Calculated properties

According to HSE06+D3, As2Se3 (R-3m) has a cell volume per atom of 21.6 Å³/atom. When As2Se3 (P21/c) is measured, the volume is 25.93 Å³/atom (diffraction). According to G0W0 with spin-orbit coupling, Cd₂Se₃Zn (Imm2, No. 44) has a calculated E_g of 1.77 eV. As measured, Cd2Se3Zn (alloy, P63mc) has a band gap of 1.99 eV (295 K, photoluminescence). According to r²SCAN, ordered PtIn₀.₅Ga₀.₅ (Pmmn, No. 59) (wavelength: 920, thickness: 10) has a minimum ħω_p over polarizations of 4.83 eV, a ratio of the second-largest to the largest principal plasma energy of 0.89, an optical reflectivity at a wavelength of 920 nm of 60 %, a plasmonic figure of merit −ε′/ε″ at 920 nm of 0.56, a CIE L* of 77 and an a* (redness/greenness) of 0.00. According to r²SCAN, Nb3Ni2Si (Fd-3m) has a ρ of 8.12 g/cm3, a signed distance to the hull of all other phases (positive above) of 56 meV/atom, an E_coh of 5.97 eV/atom and an electronic density of states at the Fermi level N(E_F) of 0.71 per eV per atom. At the Boltzmann equation in r2SCAN+rVV10 level, GaSY₂ (Cmcm, No. 63) (temperature: 300, grain: 1) (remark: without scattering by electrons; metallic, and in good metals electrons carry most of the heat; the lattice part leaves out scattering by electrons, so may be too high) shows a κ_l,avg (300 K, phonon BTE, r2SCAN) of 12.24 W m⁻¹ K⁻¹, a minimum over directions of the lattice thermal conductivity κ_l at room temperature from r2SCAN Boltzmann transport of 6.68 W m⁻¹ K⁻¹, a max-to-min anisotropy ratio of the phonon thermal conductivity at room temperature from r²SCAN BTE calculations of 2.47 and an average lattice thermal conductivity at room temperature for a grain size of 1 nm (BTE, r2SCAN) of 0.596 W m⁻¹ K⁻¹. At the r²SCAN level, the (0001) ferroelectric Al₂BaO₄ surface shows a specific surface energy of 1.21 J/m^2. At the GGA-PBEsol level, SSeTa₅ (I4mm, No. 107) shows an intrinsic resistivity at 300 K of 29.0 uOhm cm. According to an optimally tuned hybrid (PBE-based, with a spin-orbit correction), O₆Sc₂Te (P321, No. 150) has a calculated optimally tuned hybrid-functional separation between the lowest direct gap and the fundamental gap of 0.11 eV. At the r²SCAN level, the (100) CdCu₂S₂SiTe₂ surface (C2, No. 5) shows a specific surface energy of 0.27 J/m^2. At the r²SCAN level, the (010) Cs₂S₂ surface (Immm, No. 71) shows a specific surface energy of 0.15 J/m^2. At the r²SCAN level, Ga2Se3 (I41md) shows a ρ of 4.44 g/cm3, a signed distance to the hull of all other phases (positive above) of 11 meV/atom and an E_coh of 3.35 eV/atom. Experiment gives Ga2Se3 (phase not stated) a cohesive energy of 3.37 eV per atom (heats of formation). At the r2SCANh level, orthorhombic Cd₂O₄Sn shows a calculated E_g of 1.97 eV. According to r2SCAN+U with independent particles and r2SCAN+U's gap, O₇Rb₄V₂ (C2/m, No. 12) (gap: own, wavelength: 589, thickness: 300) has a polarization anisotropy of the absorption onset of 0.15 eV, an α(589 nm) of 0.00 per μm, a photovoltaic efficiency limit for an absorber thickness of 300 nm of 0.019 %, an IPA optical dielectric constant of 3.36 and an Abbe number V_d of 18.0. At the r²SCAN level, F₄LiV (P2₁/c, No. 14) shows a calculated E_g of 1.14 eV. According to HSE06, KNb₃O₈ (Pmmn, No. 59) has a calculated E_g^dir of 4.42 eV, a calculated band gap in the presence of spin-orbit coupling of 4.19 eV, a ρ of 3.96 g/cm3 and a signed distance to the hull of all other phases (positive above) of -9 meV/atom. Measurements on KNb3O8 (Cmcm) find an optical gap of 3.06 eV (solid-state synthesis, photocatalyst powder). According to r2SCAN+rVV10, Li4SnSe4 (Pnma) (remark: without LO-TO splitting) has a top zone-centre optical mode of 428 cm⁻¹. At the HSE06 level, GeSe2 (R-3m) shows a calculated E_g^dir of 0.81 eV. As measured, GeSe2 (P21/c) has a band gap of 2.74 eV (at an unstated temperature). According to Boltzmann equation in r2SCAN+rVV10, ZnInSbTe (R3m) has a r2SCAN BTE coherent share of κ_lat at room temperature of 0.68 %, a max-to-min anisotropy ratio of the phonon thermal conductivity at room temperature from r²SCAN BTE calculations of 1.10, a minimum over directions of the lattice thermal conductivity κ_l at room temperature from r2SCAN Boltzmann transport of 7.04 W m⁻¹ K⁻¹, a mean relative phonon linewidth at room temperature (BTE, r2SCAN) of 1.70 % and a κ_l,avg (300 K, phonon BTE, r2SCAN) of 7.28 W m⁻¹ K⁻¹. At the GGA-PBEsol level, ScTiO (P4/nmm) shows a shear modulus μ of 85 GPa and a Young's modulus of 215 GPa. At the r2SCAN+rVV10 level, AgCuCdSnSe4 (I-4) shows a signed distance to the hull of all other phases (positive above) of 10 meV/atom and an E_coh of 3.28 eV/atom. At the r2SCAN+U level, Cl₆MnNb (R3̄, No. 148) (remark: without LO-TO splitting) shows a top zone-centre optical mode of 342 cm⁻¹. At the r²SCAN level, La3ZnCl3 (Pm-3m) shows a luminous transmittance in daylight (10 nm film) of 56 %, a plasmonic figure of merit −ε′/ε″ at 633 nm of 0.35, an optical reflectivity at a wavelength of 633 nm of 44 % and a variation of reflectance R with polarisation at 633 nm of 0 points. According to r2SCAN+U, perovskite ErMnO₃ (remark: without scattering by spins) has a lattice thermal conductivity along the a axis at room temperature from the Boltzmann transport equation with r2SCAN+U of 4.54 W m⁻¹ K⁻¹, a b-axis κ_L at room temperature from the phonon BTE with r2SCAN+U of 5.54 W m⁻¹ K⁻¹, a lattice thermal conductivity along the c axis at room temperature (BTE, r2SCAN+U) of 5.11 W m⁻¹ K⁻¹, a largest principal value of the r2SCAN+U BTE lattice thermal conductivity tensor at room temperature of 5.54 W m⁻¹ K⁻¹ and a κ_l,avg (300 K, isotopically pure, BTE, r²SCAN+U) of 5.10 W m⁻¹ K⁻¹. At the r2SCAN+rVV10 level, Ca₃LiTe₄ (Pm3̄m, No. 221) shows a B_0 of 37 GPa.